Simulation summary

crystal	space group	theory	V/N [Å³/atom]	observed
bismuth monoselenide (BiSe)	Fm-3m	rSCAN	28.7	volume = 26.87 Å³/atom (diffraction)